Computed values

| formula | symmetry | case | experiment | method | remark | result |
|---|---|---|---|---|---|---|
| ZnCd<sub>3</sub>STe<sub>3</sub> | No. 156 | - | - | DFT (LDA) | - | shear modulus (VRH average) 13.08 GPa; Young's modulus (Voigt–Reuss–Hill average) 35.99 GPa; C11 60.63 GPa; C12 42.17 GPa; C13 35.24 GPa; C33 91.70 GPa |
| χ-WCo<sub>3</sub> | - | -2% biaxial strain in the (0001) plane | unstrained WCo3 (P63/mmc): volume 11.69 Å³/atom (diffraction) | r2SCAN+rVV10 | - | mean atomic volume 10.9 Å3/atom |
| Li2TeI3Br3 | Cm | - | - | HSE06+D3 | - | density 4.267 g/cm^3; mean distance to the closest neighbouring atom 2.723 angstrom; a 7.050 angstrom; cell parameter along the b axis 12.17 angstrom; lattice parameter c 6.917 angstrom; conventional-cell β 92.14 deg |
| BaSrMg4As4 | C2/m | - | - | PET-OMAD-S (machine-learned potential) | - | ΔH<sub>f</sub> -0.94 eV atom⁻¹ |
| hafnium diselenide (HfSe<sub>2</sub>) | No. 29 | - | - | DFT-HSE06 | - | lowest zone-center optical phonon frequency (negative if imaginary) 61.82 cm^-1 |
| ordered In<sub>0.75</sub>Ga<sub>0.25</sub>As | No. 38 | - | - | DFT-r2SCAN | - | a 4.244 angstrom; cell parameter along the b axis 8.487 angstrom; lattice parameter c 12.01 angstrom; density 5.483 g/cm^3; mean distance to the closest neighbouring atom 2.553 angstrom |
| Ag₂Ga₂SeSTe₂ | C2 | (001) plane strained biaxially by -0.5% | - | DFT-PBEsol | - | E<sub>strained</sub> − E<sub>unstrained</sub> 0.288 meV per atom; mean in-plane normal stress in the tension-positive convention -0.357 GPa |
| Cs2KRbTe2 | P-4m2 | - | - | DFT-HSE06 | - | theoretical E<sub>g</sub> (direct) 2.608 eV |
| SnTiSe<sub>2</sub>Te<sub>2</sub> | No. 10 | - | - | MS0 | - | D(E) averaged from about 0.2 eV below to about 0.2 eV above E<sub>F</sub> 0.305 states/eV per atom |
| K<sub>2</sub>CdSiTe<sub>4</sub> | No. 121 | +2.4% shear strain between [110] and [001] | - | r2SCAN+D4 | - | one-third of the trace of the high-frequency dielectric tensor 6.029; mean long-wavelength refractive index 2.455 |
| SrCd<sub>2</sub>GeSi | No. 42 | - | - | DFT-HSE06 | - | D(E) averaged from about 0.4 eV below to about 0.4 eV above E<sub>F</sub> 0.250 states/eV per atom; ω<sub>max</sub>(Γ) of the simulation cell 334.9 cm^-1 |
| RbAgSnCl6 | P312 | on the lattice of CsAgSnCl6 | - | DFT-HSE06 | - | theoretical bandgap 3.44 eV |
| MnRu<sub>2</sub>Bi | No. 71 | - | - | DFT-PBEsol | - | D(E) averaged from about 0.4 eV below to about 0.4 eV above E<sub>F</sub> 0.650 states/eV per atom; spin polarisation in the vicinity of the Fermi level 83.99 %; largest local spin magnetic moment μ<sub>spin</sub> 3.570 μB |
| Hg<sub>6</sub>Se<sub>4</sub>TeS | No. 8 | - | - | PET-OMAD-S+D3(BJ) (machine-learned potential) | - | mean atomic volume 28.1 Å3/atom |
| CsPt<sub>2</sub>Se<sub>3</sub> | No. 166 | - | - | r2SCANh | - | theoretical bandgap 1.75 eV |
| HfPdSi | No. 12 | - | - | SCAN | doubtful: it includes the strain energy of another functional's geometry | ΔH<sub>f</sub> -0.92 eV atom⁻¹ |
| stannous fluoride (SnF<sub>2</sub>) | No. 12 | - | - | HISS | - | theoretical E<sub>g</sub> (direct) 3.612 eV |
| Mo<sub>3</sub>Cu | No. 223 | - | - | DFT-PBEsol | doubtful: the average over energy may be far from the value at the Fermi level itself, and can even change the other way | D(E) averaged from about 0.2 eV below to about 0.2 eV above E<sub>F</sub> 0.770 states/eV per atom |
| ordered CrTe<sub>1.5</sub>Se<sub>0.5</sub> | No. 4 | - | - | DFT-HSE06 | - | net spin moment 1.01 μ_B/atom |
| SrCo<sub>2</sub>CuO<sub>4</sub> | No. 123 | - | - | DFT-HSE06 | doubtful: the cell isn't fully relaxed | net spin moment 0.88 μ_B/atom |
| ScGa2AlN4 | R-3m | - | - | DFT-r2SCAN | - | ΔH<sub>f</sub> -0.97 eV atom⁻¹ |
| MnCo | No. 51 | +1% biaxial strain in the (001) plane, other dimensions held | - | optB88-vdW | - | D(E) averaged from about 0.2 eV below to about 0.2 eV above E<sub>F</sub> 1.091 states/eV per atom; mean Fermi velocity ⟨v<sub>F</sub>⟩ 2.636 10⁵ m/s; E<sub>strained</sub> − E<sub>unstrained</sub> 4.181 meV per atom; mean in-plane normal stress in the tension-positive convention 6.515 GPa |
| LaPdAs | No. 109 | - | - | MS-PBEl | - | D(E) averaged from about 0.2 eV below to about 0.2 eV above E<sub>F</sub> 0.436 states/eV per atom |
| NaIrF<sub>6</sub> | No. 148 | -1.5% uniaxial strain along [1-100] | - | DFT-r2SCAN | doubtful: the cells may be in different spin or electronic states, so their differences needn't come from the stated change | largest local spin magnetic moment μ<sub>spin</sub> 1.066 μB; E<sub>strained</sub> − E<sub>unstrained</sub> -10.73 meV per atom |
| SrCa<sub>2</sub>As<sub>2</sub> | No. 164 | - | - | PET-OMat-S+D3(BJ) (machine-learned potential) | - | mean atomic volume 29.6 Å3/atom |
| CeSnO4 | P4/nmm | 2 + 2 superlattice | - | DFT-HSE06 | - | effective mass of electrons 0.32 m_0 |
| 2H-CuAlO2 | P63/mmc | at 8 GPa | CuAlO2 (delafossite, R-3m) at ambient pressure: thermal conductivity 3.5 W/(m K) (298 K, bulk material), thermal conductivity 3.5 W/(m K) (298 K) | PET-MAD-S 1.6 (machine-learned potential) | - | lattice thermal conductivity at 300 K, averaged over x, y and z 75.87 W/m·K; κ<sub>L</sub> (⊥ c, 300 K) 75.02 W/m·K; lattice thermal conductivity κ<sub>L</sub> along c at 300 K 77.58 W/m·K; average lattice thermal conductivity of the isotopically pure crystal at 300 K 77.41 W/m·K |
| alpha-quartz silica | - | +1% biaxial strain in the (0001) plane | unstrained SiO2 (P3221): volume 12.56 Å³/atom (diffraction) | PET-OMAD-S (machine-learned potential) | - | mean atomic volume 13.1 Å3/atom |
| MoTi<sub>4</sub>C<sub>5</sub> | No. 87 | - | - | DFT-r2SCAN | - | mean atomic volume 10.1 Å3/atom |
| lithium hydrogen selenide (LiHSe) | No. 160 | - | - | DFT-HSE06 | - | theoretical bandgap 3.11 eV |
| Ti<sub>5</sub>VAl<sub>2</sub>C<sub>4</sub> | No. 156 | - | - | SevenNet-l3i5 (machine-learned potential) | - | shear modulus (VRH average) 82.56 GPa; Young's modulus (Voigt–Reuss–Hill average) 209.0 GPa; C11 303.7 GPa; C12 109.5 GPa; C13 82.48 GPa; C33 211.8 GPa |
| SrPbHf<sub>2</sub>O<sub>6</sub> | No. 44 | +2% uniaxial strain along [001] | - | DFT-r2SCAN | - | lowest zone-center optical phonon frequency (negative if imaginary) 43.66 cm^-1; one-third of the trace of the high-frequency dielectric tensor 4.883; mean long-wavelength refractive index 2.210 |